DFT results

compound & symmetry & system & expt. & method & remark & result \\
\hline
SiO2 & P1 & Nb substituting for Si (site 2 of 4), 25% Nb & undoped SiO2 (α-quartz, P3121): band gap = 8.9 eV & TASK & - & computed widest band gap in the vicinity of the Fermi level 3.649 eV; computed highest occupied to lowest unoccupied eigenvalue gap 1.995 eV \\
In2AlN3 & R3 & neutral Al vacancy (site 1 of 2), 24-atom cell & - & TPSSh & doubtful & computed widest band gap in the vicinity of the Fermi level 0.593 eV; computed highest occupied to lowest unoccupied eigenvalue gap 0.593 eV \\
KIrS2 & R-3m & neutral interstitial S, 28-atom cell & - & DFT-r2SCAN & - & computed widest band gap in the vicinity of the Fermi level 1.616 eV; computed highest occupied to lowest unoccupied eigenvalue gap 1.616 eV \\
La3CrAlS7 & P63 & - & - & DFT-HSE06 & doubtful & computed widest band gap in the vicinity of the Fermi level 1.805 eV \\
hexagonal diamond elemental silicon & - & F at a substitutional site, 1 in 36 & undoped Si (4-layer polytype, P63/mmc): band gap = 1.2 eV (optical transmission) & r²SCAN0 & - & computed widest band gap in the vicinity of the Fermi level 0.422 eV; computed highest occupied to lowest unoccupied eigenvalue gap 0.000 eV \\
YHBrI & R3m & neutral H vacancy, 28-atom cell & - & r²SCAN+D3(BJ) & - & computed widest band gap in the vicinity of the Fermi level 2.018 eV; computed highest occupied to lowest unoccupied eigenvalue gap 0.887 eV \\
SrZrTeO6 & P312 & substitutional Hf impurity at the Zr site, 1 in 6 & - & r²SCAN+D3(BJ) & - & computed widest band gap in the vicinity of the Fermi level 3.460 eV; computed highest occupied to lowest unoccupied eigenvalue gap 3.460 eV \\
Cu4Ga3AlO8 & P-3m1 & substitutional N impurity at the O site (site 1 of 4), 3.12% N & - & DFT-PBEsol & - & computed widest band gap in the vicinity of the Fermi level 1.033 eV; computed highest occupied to lowest unoccupied eigenvalue gap 0.000 eV \\
Rb2HgGeSe4 & I-4 & substitutional Sr impurity at the Rb site (8-fold site), 1 in 8 & - & DFT-PBEsol & - & computed widest band gap in the vicinity of the Fermi level 0.960 eV; computed highest occupied to lowest unoccupied eigenvalue gap 0.000 eV \\
MnTiF6 (manganese fluorotitanate) & Fm-3m & - & - & DFT-r2SCAN & - & computed widest band gap in the vicinity of the Fermi level 1.729 eV; computed highest occupied to lowest unoccupied eigenvalue gap 1.729 eV \\
CdHg2ZnTe4 & P-4m2 & substitutional In impurity at the Cd site, 1 in 4 & - & DFT-HSE06 & - & computed widest band gap in the vicinity of the Fermi level 0.583 eV; computed highest occupied to lowest unoccupied eigenvalue gap 0.000 eV \\
RbBaRhF6 & F-43m & Ca substituting for Rb, 1 in 4 & - & r²SCAN+D3(BJ)-ATM & - & computed widest band gap in the vicinity of the Fermi level 2.355 eV; computed highest occupied to lowest unoccupied eigenvalue gap 0.000 eV \\
CdHgZnTe3 & P3m1 & neutral Te vacancy (site 6 of 6), 36-atom cell & - & DFT-PBEsol & - & computed widest band gap in the vicinity of the Fermi level 0.280 eV; computed highest occupied to lowest unoccupied eigenvalue gap 0.280 eV \\
Rb2KVOF5 & I4mm & substitutional Ba impurity at the Rb site, 1 in 6 & - & DFT-PBEsol & - & computed widest band gap in the vicinity of the Fermi level 2.980 eV; computed highest occupied to lowest unoccupied eigenvalue gap 0.000 eV \\
ordered GeS0.375Se0.625 & P1 & neutral Ge vacancy (site 1 of 6), 32-atom cell & - & rVV10 & - & computed widest band gap in the vicinity of the Fermi level 1.012 eV; computed highest occupied to lowest unoccupied eigenvalue gap 0.000 eV \\
Ga3AlPAs3 & Pc & substitutional Sn impurity at the Al site, 1 in 4 & - & DFT-HSE06 & - & computed widest band gap in the vicinity of the Fermi level 0.229 eV; computed highest occupied to lowest unoccupied eigenvalue gap 0.000 eV \\
ReTe2 & - & sheet & - & DFT (LDA) & - & computed widest band gap in the vicinity of the Fermi level 0.980 eV; computed highest occupied to lowest unoccupied eigenvalue gap 0.980 eV \\
MgCd2HgS4 & P3m1 & neutral S antisite on the Hg site, 32-atom cell & - & ωB97X & - & computed widest band gap in the vicinity of the Fermi level 6.407 eV; computed highest occupied to lowest unoccupied eigenvalue gap 6.407 eV \\
In2Ga4BP7 & Cm & neutral Ga antisite on the In site (site 1 of 2), 28-atom cell & - & DFT-PBEsol & doubtful: it relaxed to a cell whose proportions differ from the given one's by over 8% & computed widest band gap in the vicinity of the Fermi level 0.684 eV; computed highest occupied to lowest unoccupied eigenvalue gap 0.684 eV \\
Cs2GeSe3 & C2/m & substitutional Sb impurity at the Se site (site 1 of 3), 1 in 18 & - & DD-RSH-CAM & - & computed widest band gap in the vicinity of the Fermi level 2.543 eV; computed highest occupied to lowest unoccupied eigenvalue gap 2.543 eV; net μ_spin per cell 1 μB; highest spin magnetic moment among all atomic sites 0.562 μB \\
beta′-molybdic anhydride & P21/c & substitutional Hf impurity at the Mo site (site 2 of 2), 1 in 8 & undoped MoO3 (Pnma): band gap = 2.8 eV (powder, diffuse reflectance) & DFT-r2SCAN & - & computed widest band gap in the vicinity of the Fermi level 0.811 eV; computed highest occupied to lowest unoccupied eigenvalue gap 0.763 eV \\
Ag3NO3Se & R3c & substitutional Co impurity at the Ag site, 1 in 12 & - & r²SCAN+rVV10 & doubtful: the moment doesn't fit the electron count, so bands are partly filled on this k-mesh & computed widest band gap in the vicinity of the Fermi level 0.465 eV; computed highest occupied to lowest unoccupied eigenvalue gap 0.000 eV \\
sillimanite (Al2SiO5) & Pnma & - & band gap = 9.1 eV (single crystal, XPS valence edge plus core-level electron energy loss onset) & HISS & - & computed widest band gap in the vicinity of the Fermi level 8.252 eV; computed highest occupied to lowest unoccupied eigenvalue gap 8.252 eV \\
ZnMoO4 (zinc molybdenum oxide) & P2/c & substitutional Pb impurity at the Zn site, 1 in 8 & undoped ZnMoO4 (P2/c): band gap = 3.17 eV (powder, diffuse reflectance) & DD-RSH-CAM+SOC & - & computed widest band gap in the vicinity of the Fermi level 2.902 eV; computed highest occupied to lowest unoccupied eigenvalue gap 2.902 eV \\
GaI2 (digallium tetraiodide) & C2 & - & - & r²SCAN+rVV10 & - & computed widest band gap in the vicinity of the Fermi level 2.680 eV; computed highest occupied to lowest unoccupied eigenvalue gap 2.680 eV \\
scheelite-type YVO4 & I41/a & Er substituting for V, 1 in 4 & undoped YVO4 (I41/amd): band gap = 3.7 eV (host lattice of activated phosphor) & DFT-PBEsol & - & computed widest band gap in the vicinity of the Fermi level 2.123 eV; computed highest occupied to lowest unoccupied eigenvalue gap 0.204 eV \\
AlBNP & R3m & - & - & rMGGAC & - & computed widest band gap in the vicinity of the Fermi level 1.245 eV; computed highest occupied to lowest unoccupied eigenvalue gap 1.245 eV \\
CsCuSe & Cmcm & - & - & r²SCAN+D4 & - & computed widest band gap in the vicinity of the Fermi level 1.819 eV; computed highest occupied to lowest unoccupied eigenvalue gap 1.819 eV \\
GaAl2As2Sb & P1 & - & - & DD-r²SCANH & - & computed widest band gap in the vicinity of the Fermi level 0.981 eV; computed highest occupied to lowest unoccupied eigenvalue gap 0.981 eV \\
HfSnS2Se2 & C2/m & Br substituting for S (next to 3 Sn), 1 in 8 & - & HSE06+D3(BJ) & - & computed widest band gap in the vicinity of the Fermi level 1.180 eV; computed highest occupied to lowest unoccupied eigenvalue gap 0.000 eV \\
Ga7N2P2As3 & P1 & neutral N antisite on the P site (site 1 of 2), 28-atom cell & - & DFT-HSE06 & - & computed widest band gap in the vicinity of the Fermi level 0.710 eV; computed highest occupied to lowest unoccupied eigenvalue gap 0.710 eV \\
K3InP2 & C2/c & substitutional As impurity at the P site, 1 in 8 & - & DFT (LDA) & - & computed widest band gap in the vicinity of the Fermi level 0.607 eV; computed highest occupied to lowest unoccupied eigenvalue gap 0.607 eV \\